First-principles data

compound & symmetry & method & remark & result & experimental value \\
\hline
LuNi & Pnma, No. 62 & HSE06+D3 & - & V/N 17.7 Å³/atom & - \\
chromium tetraphosphide & C2/c, No. 15 & OFR2 & - & calculated band gap E$_g$ 0.00 eV & - \\
carlinite (dithallium sulfide) & - & PBE0 & - & V/N 32.1 Å³/atom & volume 28.71 Å³/atom (diffraction) \\
CdCl2-type CoCl2 & R-3m & optB88-vdW & in its own antiferromagnetic order & net magnetization 0.00 μB/atom & - \\